Computed values

- Ti3TaNb2Ru6 [P-3m1], neutral V_{Ru} center (next to 4 Nb and 4 Ti), 36-atom supercell, elemental reference states: BLYP (remark: doubtful: it includes the strain energy of another functional's geometry) formation energy 0.46 eV
- Cs2BiCl5 [I4mm], neutral Cs vacancy, 32-atom cell, from the pure elements: r2SCAN formation energy 5.53 eV
- Ca2PdIn [P4/mmm]: HSE06 density of states within about 0.4 eV of the Fermi level 0.431 states/eV per atom
- Pt2NiCuAl6 [P3m1]: EAM (force field) shear modulus (Hill average) 11.68 GPa, Young's modulus (Hill average) 33.53 GPa, elastic constant C11 105.7 GPa, elastic constant C12 99.39 GPa, elastic constant C13 57.67 GPa, elastic constant C33 139.4 GPa
- YPtAl [Pnma], (010) face, 4.4 Å thick layer: vdW-DF2 (remark: doubtful: it includes the strain energy of another functional's geometry) surface energy 1.16 J/m²
- V2Cr3 [I4/mmm], neutral vanadium antisite on the Cr site (14-fold site), calculated in a cell of 25 atoms: HSE06 density of states within about 0.4 eV of the Fermi level 0.645 states/eV per atom
- AuNiBi [F-43m], neutral Au_{Bi} center, calculated in a cell of 24 atoms: r2SCAN density of states within about 0.4 eV of the Fermi level 0.583 states/eV per atom
- Au12Cu3Zn [P4/mmm]: r2SCAN+SOC (remark: doubtful) density of states within about 0.4 eV of the Fermi level 0.314 states/eV per atom
- Cd5Se4Te [I-4], (100) face, 9.7 Å thick layer: r2SCAN computed band gap 1.33 eV; vs experiment: CdSe0.8Te0.2 (alloy, P63mc): band gap = 1.56 eV (film, optical absorption)
- LiLa2FeO6 [R-3]: EV93 (remark: not the ground state) largest spin moment on one atom 2.391 μB
- Sc10Sn3Sb3 [P-62m], neutral V_{Sn} center, calculated in a cell of 32 atoms: r2SCAN density of states within about 0.4 eV of the Fermi level 0.872 states/eV per atom
- RbNbI4Cl2 [P-1]: PBEsol formation energy -1.11 eV per atom
- Nb6Ta3Mo2Ti [Immm]: MACE-MPA-0 (machine-learned potential) volume 17.6 Å³ per atom
- CsCrSe2 [R-3m], (11-20) face, 3.9 Å thick layer: HISS magnetic moment 0.75 μB per atom
- KAuGa2Te4 [I-4]: r2SCAN formation energy -0.43 eV per atom
- RuIr7 [Fm-3m], Ni_{Ir} center (next to 12 Ir), 1 in every 28 substituted: PBEsol density of states within about 0.4 eV of the Fermi level 0.963 states/eV per atom